DFT results

Within SevenNet-0 (machine-learned potential), SnCuNb4 in I422, No. 97 is found to have a volume of 17.9 Å³ per atom.
Within vdW-DF-C09, SnBaS3 in R-3c, No. 167 is found to have a volume of 25.5 Å³ per atom.
Within hybrid DFT (HSE06), AlCo2Si in Immm, No. 71 is found to have a volume of 10.8 Å³ per atom.
Within AM05, NaAlS2 in R-3m is found to have a volume of 21.3 Å³ per atom.
Within rVV10, WS2 in R-3m is found to have a volume of 18.5 Å³ per atom. In the lab, WS2 (R3m) shows a volume of 17.74 Å³/atom (diffraction).
ZnAu2SiTe4 in I-42m, No. 121 was studied in hybrid DFT (HSE06), where its volume equals 29.3 Å³ per atom.
Within DFT-PBEsol, AgBa2SbO6 in I4/m, No. 87 is found to have a volume of 14.4 Å³ per atom.
Y2S2Te in P-3m1, No. 164 was studied in DFT-PBEsol, where its volume equals 25.6 Å³ per atom.
SnPb7S8 in Fm-3m, No. 225 was studied in hybrid DFT (HSE06), where its volume equals 26.3 Å³ per atom.
Within DFT (r2SCAN), NbCuO3 in C2/m, No. 12 ((001) plane strained biaxially by +2.4%) is found to have a volume of 14.3 Å³ per atom. As measured, unstrained NbCuO3 (C2/m) has a volume of 13.54 Å³/atom (diffraction).
Within DFT-PBEsol, BiCaBaH in P-6m2, No. 187 is found to have a volume of 28.3 Å³ per atom.
Within SevenNet-l3i5 (machine-learned potential), HfMg2O4 in C2/m, No. 12 ((100) plane strained biaxially by -1.5%) is found to have a volume of 12.9 Å³ per atom.
Within DFT (r2SCAN), RhAgZnH6 in F-43m, No. 216 is found to have a volume of 8.2 Å³ per atom.
Within DFT-PBEsol, Ir2CoV3 in C2/m, No. 12 is found to have a volume of 12.8 Å³ per atom.
Ga4Co6VMn in C2/m, No. 12 was studied in DFT (r2SCAN) (remark: doubtful), where its volume equals 11.7 Å³ per atom.
In2Au2Sb in P-3m1, No. 164 (-1.5% strain applied along the [11-20] axis) was studied in DFT-PBEsol, where its volume equals 23.5 Å³ per atom.
antifluorite Mg2Si ((111) plane strained biaxially by +2%) was studied in DFT (r2SCAN), where its volume equals 21.8 Å³ per atom. In experiments on unstrained Mg2Si (Fm-3m), the volume is 21.22 Å³/atom (diffraction).
Within hybrid DFT (HSE06), AlIrRuTi in F-43m, No. 216 is found to have a volume of 13.8 Å³ per atom.
Within TM, Mo2IrNi in Pmmm is found to have a volume of 13.9 Å³ per atom.
Within DFT (LDA), Mg4SSe3 in Pm-3m (at 6 GPa) is found to have a volume of 17.6 Å³ per atom.
Within DFT-PBEsol, ordered Cs0.5KRb0.5AuP in Pm, No. 6 ((001) plane strained biaxially by +2%) is found to have a volume of 30.3 Å³ per atom.
Zn2CaS2Te in P3m1, No. 156 was studied in DFT-PBEsol, where its volume equals 25.6 Å³ per atom.
Within DFT (r2SCAN), ScLaSi in P4/nmm, No. 129 is found to have a volume of 25.4 Å³ per atom.
Within DFT (r2SCAN), AlBiF6 in R-3, No. 148 is found to have a volume of 13.8 Å³ per atom.